Calculated properties

cinnabar-type HgTe, ε_biax = -0.5% in the (0001) plane; PBE (remark: without LO-TO splitting); top zone-centre optical mode 167 cm^-1; vs measured: HgTe (zinc blende, F-43m): highest zone-centre phonon = 116 cm⁻¹ (film, 1.5 K, resonant Raman scattering)
ordered In0.5Ga0.5Sb (space group P3m1, No. 156), +2% equibiaxial strain in (0001), other strain components zero; SevenNet-0 (machine-learned potential) (remark: without LO-TO splitting); top zone-centre optical mode 159 cm^-1